Task: estimate the r2SCAN+rVV10 result for Cu at the Ni position (Cu_Ni) in trirutile nickel tantalate (1 of 4 replaced).
Answer: calculated largest energy gap near the Fermi level 0.930 eV and calculated HOMO-LUMO gap 0.790 eV

Task: estimate the r2SCAN+SOC result for the (10-10) surface of ScHf2N3 (P-3m1) (11.0 Å film) (remark: doubtful: it includes the strain energy of another functional's geometry).
Answer: surface energy 3.06 J/m²

Q: What does optB88-vdW give for the (010) facet of Rh₃Mg₂Si (Cmmm) (d_slab = 19.0 Å) (remark: doubtful: it includes the strain energy of another functional's geometry)?
A: The surface energy is 1.82 J/m².

Task: estimate the rev-vdW-DF2 result for Pd at the Ni position (Pd_Ni) in NiPtRh₂ (P4/mmm) (1 of 8 replaced).
Answer: density of states within about 0.4 eV of the Fermi energy 1.509 states/eV per atom, spin polarization near the Fermi level -16.64 %, net magnetic moment of the simulation cell (spin only) 13.3 μ_B and maximum atom-resolved spin moment 0.826 μ_B

Task: estimate the rVV10 result for MoCu₂Cl₆ (R3).
Answer: V/N 22.3 Å3/atom

Q: What does r2SCAN meta-GGA give for Ag at the Mg position (Ag_Mg) in MnMgP (P4/nmm) (1 of 8 replaced)?
A: The density of states within about 0.4 eV of the Fermi energy is 0.378 states/eV per atom, the spin polarization near the Fermi level is 22.86 %, the net magnetic moment of the simulation cell (spin only) is 18.35 μ_B and the maximum atom-resolved spin moment is 2.541 μ_B.

Task: estimate the DFT-LDA result for Al₃Cu₂Sc (P6/mmm) (remark: doubtful: it includes the strain energy of another functional's geometry).
Answer: formation energy from the elements -0.35 eV atom⁻¹

Q: What does EAM (force field) give for Ni₃Ti₇ (P6₃mc)?
A: The elastic constant C44 is 23.88 GPa, the isotropic Poisson ratio (VRH) is 0.410, the speed of sound (longitudinal, polycrystalline) is 5.110 km/s, the isotropic aggregate V_S is 1.996 km/s and the Debye temperature from elastic wave velocities is 267.1 K.

Task: estimate the PET-OMAD-S (machine-learned potential) result for In at the Ga position (In_Ga) (11-fold site) in Ga₅ZnY (P4/mmm) (1 of 20 replaced).
Answer: ΔE_sub 0.21 eV

Q: What does r2SCAN+SOC give for a neutral Pd-on-La antisite (12-fold site) in La2Pd5Ge2 (P4/mmm) (36-atom cell, from the pure elements) (remark: doubtful: it includes the strain energy of another functional's geometry)?
A: The energy of formation is 2.75 eV.

Task: estimate the DFT (PBEsol) result for neutral antisite As on the Al sublattice (As_Al) (site 4 of 5) in Al₅In₂As₄Sb₃ (Cm) (42-atom host supercell) (remark: doubtful).
Answer: net magnetic moment of the simulation cell (spin only) 0.163 μ_B and maximum atom-resolved spin moment 0.022 μ_B

Q: What does PET-OMat-S (machine-learned potential) give for S at the P position (S_P) (site 4 of 5) in Nb₈AsP₇ (Amm2) (1 of 14 replaced)?
A: The ΔE_sub is -0.22 eV.

Task: estimate the DFT (PBEsol) result for a (110) film of Mn4FePtNi4 (about 9 Å thick (on the ordered crystal's own axes), with Cr for the outermost Mn).
Answer: WF 4.19 eV

Q: What does r2SCAN+SOC give for the (11-20) surface of PtSbSe (P3m1) (15.5 Å film) (remark: doubtful: it includes the strain energy of another functional's geometry)?
A: The surface energy is 0.80 J/m².

Task: estimate the r2SCAN+D3(BJ) result for the (010) facet of HgCd₄Se₂Te₃ (R3m) (d_slab = 6.7 Å).
Answer: CBM depth below vacuum 3.90 eV

Q: What does HISS+SOC give for the (100) surface of TaNb2C3 (P4/nmm) (4.7 Å film)?
A: The WF is 4.07 eV.

Task: estimate the LDA (VWN) result for In at the Ga position (In_Ga) (site 2 of 3) in Ga₈RuU₂ (P4/mmm) (with 12.5% indium) (remark: not the ground state).
Answer: density of states within about 0.4 eV of the Fermi energy 1.276 states/eV per atom, spin polarization near the Fermi level 34.96 %, net magnetic moment of the simulation cell (spin only) 3.146 μ_B and maximum atom-resolved spin moment 1.493 μ_B

Q: What does r2SCAN+D3(BJ) give for P at the S position (P_S) (next to 2 Ta and 1 W) in WTa₃S₆Te₂ (P1) (1 of 24 replaced)?
A: The density of states within about 0.4 eV of the Fermi energy is 0.534 states/eV per atom.

Task: estimate the HISS result for the (010) facet of AuScBaS₃ (P2₁/m) (d_slab = 3.9 Å) (remark: doubtful: it includes the strain energy of another functional's geometry).
Answer: surface energy 0.34 J/m²

Q: What does r2SCAN+D3(BJ)-ATM give for rhombohedral beta-CuCNS?
A: The calculated largest energy gap near the Fermi level is 2.329 eV and the calculated HOMO-LUMO gap is 2.329 eV.
As measured, it has a band gap of 3.6 eV (beta, hexagonal (rhombohedral), powder, UV-visible absorption).

Q: What does r2SCAN meta-GGA give for CoVSi (Pnma)?
A: The density of states within about 0.4 eV of the Fermi energy is 0.622 states/eV per atom.

Task: estimate the HSE06 hybrid DFT result for Zr at the Hf position (Zr_Hf) (15-fold site) in Hf₅Ge₃ (P6₃/mcm) (1 of 20 replaced).
Answer: density of states within about 0.4 eV of the Fermi energy 0.371 states/eV per atom

Q: What does r2SCAN-L give for the neutral Nb vacancy (V_Nb) (8-fold site) in Nb₅Ge₃ (P6₃/mcm) (32-atom host supercell)?
A: The density of states within about 0.4 eV of the Fermi energy is 0.666 states/eV per atom.

Q: What does DFT (PBEsol) give for the (110) facet of InBN₂ (I4̄2d) (d_slab = 7.9 Å)?
A: The surface energy is 1.34 J/m².

Task: estimate the DFT-LDA result for Zn₂HgCdTe₄ (I4̄).
Answer: formation energy from the elements -0.33 eV atom⁻¹

Q: What does r2SCAN meta-GGA give for BeSr₂P₂ (Cmc2₁)?
A: The unit-cell edge length a is 3.990 angstrom, the unit-cell parameter b is 17.04 angstrom and the length of lattice vector c is 7.295 angstrom.

Q: What does r2SCAN+SOC give for Pb at the Sb position (Pb_Sb) in LaMg₈Sb₆ (R3̄) (1 of 12 replaced) (remark: doubtful)?
A: The density of states within about 0.4 eV of the Fermi energy is 0.183 states/eV per atom.

Q: What does HSE06+D3(BJ) give for Pb at the Bi position (Pb_Bi) (5-fold site) in BiAt (C2/m) (1 of 12 replaced) (remark: doubtful)?
A: The net magnetic moment of the simulation cell (spin only) is 1 μ_B.

Task: estimate the HISS result for the neutral B interstitial (Bᵢ) in Sn₄CuPd (Fmmm) (24-atom host supercell).
Answer: density of states within about 0.4 eV of the Fermi energy 0.324 states/eV per atom

Q: What does WC give for Hf2TiCrN4 (I-4m2) (remark: doubtful: it includes the strain energy of another functional's geometry)?
A: The formation energy from the elements is -1.79 eV atom⁻¹.

Task: estimate the HSE06 hybrid DFT result for the (010) facet of Ca₂N₂I (C2/c) (d_slab = 6.1 Å).
Answer: calculated electronic band gap 0.00 eV

Q: What does DFT (PBEsol) give for the (100) facet of NiRuW₂ (I4/mmm) (d_slab = 7.6 Å)?
A: The WF is 4.68 eV.